Na2AgZn2TaO6 in C2/m | HSE06 | calculated band gap 2.80 eV
monoclinic CaBiNiTaO₆ in #7 | HSE06 | calculated band gap 4.21 eV
Ag17PdF9 in P3m1 | r2SCAN | calculated band gap 0.00 eV
Li3SiS in R-3m | HSE06 | calculated band gap 0.80 eV
orthorhombic Cu₂CdSiS₄ in #62 | HSE06 | calculated band gap 2.17 eV; vs observed: Cu2CdSiS4 (wurtz-stannite, Pmn21): band gap = 2.45 eV (300 K, indirect)
NaTlTa2O7 in Imma | DD-RSH-CAM with spin-orbit coupling | calculated band gap 3.59 eV
4H-barium metagermanate | r2SCAN | calculated band gap 2.09 eV
monoclinic Er₁₁Ni₈Bi₁₁ in #5 | HSE06 (remark: 4f levels left out) | calculated band gap 0.00 eV
hexagonal Na₃Al₂H₉ in #176 | r²SCAN+rVV10 | calculated band gap 3.06 eV
trigonal B₄AsP₃ in #156 | HSE06 with spin-orbit coupling | calculated band gap 1.43 eV
hexagonal Li₂TlMgSbSe₄ in #186 | G0W0 with spin-orbit coupling | calculated band gap 1.16 eV
ZnGeP2 in P-4m2 | DD-RSH-CAM with spin-orbit coupling | calculated band gap 0.92 eV; vs observed: ZnGeP2 (chalcopyrite, I-42d): band gap = 2.2 eV (298 K)
hexagonal Sr₄Y₆Si₆O₂₅ in #174 | r2SCAN | calculated band gap 4.03 eV
orthorhombic AgSi₂P₃ in #36 | HSE06 | calculated band gap 1.73 eV
tetragonal InGaAl₂N₄ in #121 | HSE06 | calculated band gap 3.13 eV
tetragonal ScTi₂TaN₄ in #139 | r2SCAN | calculated band gap 0.00 eV
ErPt3 in Pm-3m | r2SCAN (remark: 4f levels left out) | calculated band gap 0.00 eV
orthorhombic Fe₆GeB₂ in #71 | r2SCAN | calculated band gap 0.00 eV
C14 CaMg₂ | r2SCAN | calculated band gap 0.00 eV
tetragonal silver monoxide in #88 | HSE06 | calculated band gap 0.94 eV; vs observed: AgO (P21/c): band gap = 1.1 eV (upper end of a quoted experimental range)
trigonal InAl₂Sb₃ in #156 | DD-r²SCANH with spin-orbit coupling | calculated band gap 1.31 eV
orthorhombic silver difluoride in #36 | r2SCAN | calculated band gap 0.72 eV; vs observed: AgF2 (alpha-AgF2, Pbca): band gap = 2.2 eV (ceramic, spectroscopic ellipsometry)
SrLaIn2As3 in P3m1 | r²SCAN+rVV10 | calculated band gap 0.35 eV
trigonal Al₂AsS in #164 | HSE06 | calculated band gap 1.55 eV